Computed values

Formula & Space group & System & experiment & Functional & Remark & Result \\
\hline
C2HCl5 & Pnma, no. 62 & external pressure of 1.5 GPa & - & LDA & - & computed E_g 4.28 eV \\
Ga2 Se7 Si2 & C2/m, no. 12 & - & - & SevenNet-0 (machine-learned potential) & - & VRH shear modulus G 14.58 GPa; VRH Young's modulus 37.12 GPa; Hill-averaged Poisson ratio 0.273; aggregate compressional wave velocity V_P 3.348 km s⁻¹; isotropic aggregate V_S 1.870 km s⁻¹; Debye temperature Θ_D from the average sound velocity 206.3 K \\
Ga2 In2 N7 Sc3 & I4mm, no. 107 & - & - & HSE06 & - & computed E_g 1.31 eV \\
Ga1 Hf1 Mn1 Pd1 & F-43m, no. 216 & - & - & SCAN & - & D(E) averaged from about 0.2 eV below to about 0.2 eV above E_F 0.128 states/eV per atom \\
Mn5 Se1 Te4 & I-4m2, no. 119 & same cell size and shape as Cd5SeTe4 & - & MACE-MPA-0 (machine-learned potential) & - & VRH shear modulus G 16.15 GPa; VRH Young's modulus 42.13 GPa; C11 60.66 GPa; C12 19.04 GPa; C13 28.39 GPa; C33 49.56 GPa \\
Mn2 Mo1 N1 & R3m, no. 160 & under biaxial strain of -2% in the (11-20) plane & - & HSE06 & - & net spin moment 1.22 μB per atom \\
Cr1 Pt6 V1 & P4/mmm, no. 123 & under biaxial strain of -1.5% in the (001) plane & - & LDA & - & D(E) averaged from about 0.2 eV below to about 0.2 eV above E_F 0.978 states/eV per atom; spin polarisation near the Fermi level 57.01 %; highest spin magnetic moment among all atomic sites 2.861 μB \\
Ni2CuIn2 & P-3m1 & +3% biaxial strain in the (0001) plane, other dimensions held & - & MGGAC & - & D(E) averaged from about 0.2 eV below to about 0.2 eV above E_F 0.569 states/eV per atom \\
Fe1 S3 U1 & Cmcm, no. 63 & +0.8% strain applied along the [001] axis & - & PBEsol & - & net spin moment 0.40 μB per atom \\
Fe3 Ir1 Pd2 Rh2 & Fmmm, no. 69 & - & - & PBEsol & - & volumetric mass density 12.19 g/cm³; ⟨d_NN⟩ 2.654 Å; lattice constant a 7.488 Å; unit cell dimension b 7.525 Å; cell length c 7.526 Å; average Pd-site bond length (12 nearest neighbors) 2.656 Å \\
Al3 As2 Cu1 S2 & P-4m2, no. 115 & same cell size and shape as CuAl3As2Se2 & - & DD-RSH-CAM & - & computed lowest direct bandgap 2.190 eV \\
Au1 Ba2 Ir1 & R3m, no. 160 & under biaxial strain of -1.2% in the (0001) plane & - & r2SCAN & - & mean Fermi velocity ⟨v_F⟩ 2.356 10⁵ m/s; strain energy per atom 3.811 meV/atom; average in-plane normal stress (+ tensile, − compressive) -1.203 GPa \\
Hf1 O5 W1 & C2/m, no. 12 & -0.5% strain applied along the [001] axis & - & AM05 & doubtful & hole effective mass (harmonic mean over directions) 2.232 m0 \\
As1 B2 Sb1 & R3m, no. 160 & - & - & PBEsol & - & mean atomic volume 15.7 Å³ per atom \\
Ga2 Mg3 Pd4 & P-3m1, no. 164 & under biaxial strain of -2.4% in the (0001) plane & - & MACE-MPA-0 (machine-learned potential) & - & mean atomic volume 15.4 Å³ per atom \\
As6 C6 Mn2 Ru1 & P-31m, no. 162 & - & - & r2SCAN & not the ground state & computed E_g 0.65 eV \\
Bi1 Ca2 Nb1 O6 & R3, no. 146 & - & - & PBEsol & - & mean atomic volume 14.1 Å³ per atom \\
Ba1 Ca1 Ge1 S4 & P21/m, no. 11 & - & - & PBEsol & - & conduction-band effective mass 0.70 m0 \\
Hf4 V5 & I4/mmm, no. 139 & - & - & r²SCAN+D3(BJ) & doubtful: it includes the strain energy of another functional's geometry & ΔH_f 0.16 eV atom⁻¹ \\
Rb2FeF5 & P4/mmm & -1.5% uniaxial strain along [001] & unstrained Rb2FeF5 (Pnma): ordered moment 3.5 μB (for Fe, 0 K, neutron diffraction) & HSE06 & - & highest spin magnetic moment among all atomic sites 4.313 μB; strain energy per atom 1.423 meV/atom; uniaxial tensile stress (negative in compression) -1.441 GPa \\
InGa5Al2P2As6 & Fmm2 & - & - & r2SCAN & - & conduction-band effective mass 0.10 m0 \\
Cr5 Fe3 & Cmmm, no. 65 & - & - & LDA (VWN) & - & net spin moment 0.62 μB per atom \\
Cu3 Pd3 V2 & Fmmm, no. 69 & - & - & optB88-vdW & - & D(E) averaged from about 0.2 eV below to about 0.2 eV above E_F 1.125 states/eV per atom; spin polarisation near the Fermi level 90.33 %; highest spin magnetic moment among all atomic sites 2.041 μB \\
Cs1 Cu1 F4 & P4/mmm, no. 123 & - & - & SevenNet-0 (machine-learned potential) & - & VRH shear modulus G 21.55 GPa; VRH Young's modulus 55.82 GPa; C11 103.1 GPa; C12 29.63 GPa; C13 22.36 GPa; C33 65.25 GPa \\
Si1 Zr2 & I4/mcm, no. 140 & -2.4% strain applied along the [110] axis & - & r2SCAN & - & D(E) averaged from about 0.2 eV below to about 0.2 eV above E_F 0.505 states/eV per atom; strain energy per atom 7.486 meV/atom; uniaxial tensile stress (negative in compression) -5.110 GPa \\
Hf4InGaC2 & R-3m & - & - & HSE06 & - & ΔH_f -0.81 eV atom⁻¹ \\
Pd1 Si1 W1 & Pnma, no. 62 & - & - & r2SCAN & doubtful: it relaxed to a cell whose proportions differ from the given one's by over 8%; without LO-TO splitting & ω_max(Γ) 424 cm-1 \\
Cr1 Pd1 Se4 & P2/m, no. 10 & ferromagnetic (010) sheets with alternating magnetization & - & HSE06 & - & highest spin magnetic moment among all atomic sites 3.000 μB \\
NpCuPO & P4/nmm & - & volume 14.57 Å³/atom (100 K, diffraction) & r2SCAN & - & mean atomic volume 14.8 Å³ per atom \\
Ta3NbRu2 & C2/m & - & - & r²SCAN+SOC & doubtful: it includes the strain energy of another functional's geometry & ΔH_f -0.32 eV atom⁻¹ \\
Zn3CuSe4 & P-43m & - & - & PBEsol & - & ΔH_f -0.49 eV atom⁻¹ \\
CuCo2GaTe4 & I-42m & - & - & MACE-MPA-0 (machine-learned potential) & not the ground state; without LO-TO splitting & ω_max(Γ) 219 cm-1 \\